DFT results

At the r²SCAN level, trigonal Sn3TiS3Se5 in P3m1 ((0001) plane strained biaxially by +1%) (remark: doubtful) shows a conduction-band effective mass of 0.84 m0.

According to r²SCAN, orthorhombic NbTa2TiO8 in Immm (+2% uniaxial strain parallel to [100]) has a lattice parameter a of 6.033 Å, a b-axis lattice constant of 6.756 Å, a cell length c of 6.817 Å, a calculated density of 7.538 g/cm^3, a mean NN distance of 2.014 Å and a minimum first-shell distance around Nb of 2.036 Å.

At the GGA-PBEsol level, hexagonal ordered W0.6Mo0.4N in P-6m2 (-0.8% uniaxial strain parallel to [11-20]) shows an average volume per atom of 10.0 Å³ per atom.

At the PET-OMAD-S (machine-learned potential) level, cubic LiMoTa2 in Fm-3m (using the Ta2MoZn cell parameters) (remark: without LO-TO splitting) shows a highest Γ-point phonon frequency of 456 1/cm.

At the GGA-PBE level, LiMg2Pt in Fm-3m shows a bulk modulus K of 72 GPa.

According to GGA-PBEsol, monoclinic PtSnS2Te2 in P2/m ((001) plane strained biaxially by +1.5%) has an average volume per atom of 24.6 Å³ per atom.

Measurements on CsSnI3 (Pnma) find a volume of 43.59 Å³/atom (300 K, diffraction). At the SCAN level, cubic CsSnI3 in Pm-3m shows an average volume per atom of 48.2 Å³ per atom.

According to GGA-PBE, tetragonal Nb2CN in P4/mmm has an average volume per atom of 11.0 Å³ per atom.

According to HSE03, cubic MoZnSr2O6 in Fm-3m (ε = +2% along [001], all other strain components zero) has a calculated lowest direct bandgap of 3.514 eV.

At the GGA-PBEsol level, orthorhombic Cd3TeS2 in Cmc21 (+2.4% uniaxial strain parallel to [100]) shows an average volume per atom of 27.8 Å³ per atom.

Experimentally, CuSbS2 (Pnma) has a smallest direct gap of 1.6 eV (300 K, optical absorption). At the HSE level, orthorhombic copper antimony disulphide (CuSbS2) in Pnma shows a calculated lowest direct bandgap of 1.857 eV.

At the GGA-PBEsol level, tetragonal NaBr2Cl in P4/mmm shows a calculated band gap Eg of 1.05 eV.

As measured, Ag (Fm-3m) has a volume of 17.05 Å³/atom (293 K, diffraction). At the GGA-PBE level, cubic metallic silver (Ag) in Fm-3m shows an average volume per atom of 17.8 Å³ per atom.

Measurements on InN (P63mc) find a volume of 15.39 Å³/atom (diffraction). At the GGA-PBEsol level, rock-salt indium mononitride shows an average volume per atom of 12.5 Å³ per atom.

At the GGA-PBEsol level, MgBe2N2 in P-3m1 shows a softest optical mode frequency at q = 0 (negative if unstable) of 323.1 1/cm.

According to r2SCAN+D3(BJ), InS in Fm-3m has an electronic density of states near the Fermi level (within about 0.2 eV) of 0.464 states/eV per atom and an average vF of 7.991 10⁵ m/s.

At the GGA-PBEsol level, trigonal niobium hemicarbide (Nb2C) in P-3m1 shows an electronic density of states near the Fermi level (within about 0.2 eV) of 0.477 states/eV per atom and an average vF of 3.005 10⁵ m/s.

At the GGA-PBEsol level, rhombohedral Al2GaInO6 in R3 (under 7.5 GPa pressure) shows an average volume per atom of 9.5 Å³ per atom.

At the PET-MAD-S 1.6 (machine-learned potential) level, monoclinic HfSrAs6 in Cm shows a softest optical mode frequency at q = 0 (negative if unstable) of 50.84 1/cm.

At the GGA-PBE level, HfPdSi2 in Pmma shows an electronic density of states near the Fermi level (within about 0.2 eV) of 0.481 states/eV per atom.

According to GGA-PBE, rhombohedral Bi2Cd2AuAg in R3m ((0001) plane strained biaxially by +1%) has a strain component in the direction normal to (0001) of -1.282 %.

At the GFN1-xTB (tight binding) level, monoclinic Al2Ga4P5Sb in Cm ((010) plane strained biaxially by -0.8%) shows an energy relative to the unstrained structure of 1.272 meV/atom and a ⟨σ∥⟩ (tension positive) of -1.124 GPa.

At the GGA-PBE level, orthorhombic MoW2S9 in Cmmm (under 4.5 GPa pressure) shows an average volume per atom of 26.4 Å³ per atom.

According to GGA-PBEsol, tetragonal C2SiN4 in I-42d has a conduction-band effective mass of 0.51 m0.